Calculated properties

Sr3Lu4O9 (space group R-3); r2SCAN+rVV10; net spin moment 0.0 μB/atom
MgZr3 (space group Pm-3m); r2SCAN+rVV10; theoretical density 5.56 g/cm^3; decomposition energy (negative if stable) 58 meV/atom; cohesive energy of the solid 4.89 eV atom⁻¹; N(E_F) 0.94 per eV per atom
CuTmS2 (space group Pnma, no. 62); r2SCAN+rVV10; mean atomic volume 20 Å³/atom [observed: volume = 20.40 Å³/atom (diffraction)]
GaGeO3 (space group P-31m, no. 162); a search for surface states (r2SCAN) (remark: may differ on a face or cut of like energy); calculated extent of unoccupied surface states into the band gap 0.11 eV; calculated energy by which filled surface states extend into the bandgap 0.10 eV; calculated energy range of the band gap covered by surface states 0.21 eV
VO2(M); r2SCAN+U; largest site-resolved magnetic moment 0.82 Bohr magnetons; saturation magnetisation μ_0M_s 0.39 T; energy gain of the FM state over the most stable alternative spin configuration 17 meV per magnetic atom
Ba16Co15GaO48 (space group P-1); r2SCAN+U; shear modulus μ 30 GPa; Young's modulus of elasticity 81 GPa
TaZr7N8 (space group Fm-3m, no. 225), (100)-oriented surface; DFT (r2SCAN); surface energy γ 1.6 J m-2
AlAu2Ag5 (space group Pbam, no. 55), (041)-oriented surface; DFT (r2SCAN); work function 4.6 eV
HfTaN2 (space group P4/mmm), (210) surface; DFT (r2SCAN); surface energy γ 1.8 J m-2
VY6O12 (space group R-3, no. 148); DFT (r2SCAN); formation enthalpy -3.5 eV atom⁻¹
rhombohedral LaOF; vdW-DF3-opt2; mean atomic volume 16 Å³/atom [observed: volume = 15.96 Å³/atom (diffraction)]
beta-FeP4, point defect Be(i); the study of a defect (r2SCAN, against HSE06's band edges); ΔE_f of the defect at midgap under optimal growth conditions for its formation 2.39 eV; midgap interstitial formation energy E_form relative to the elemental phase 1.65 eV
Dy4As3S (space group I4/mmm), (100) surface; DFT (r2SCAN); surface energy γ 0.7 J m-2
WMg3N4 (space group Pmn21, no. 31); derived from HSE06, and from the study of doping limits (r2SCAN, against HSE06's band edges); energy difference between the n-type and p-type doping limits 3.95 eV
Li3W2N5 (space group I41); an optimally tuned hybrid with spin-orbit coupling; calculated energy gap 3.3 eV
SnZn2O4 (space group Pnma, no. 62), (010)-oriented surface; DFT (r2SCAN); VBM depth below vacuum 6.3 eV [observed: SnZn2O4 (Fd-3m): ionisation energy = 7.94 eV]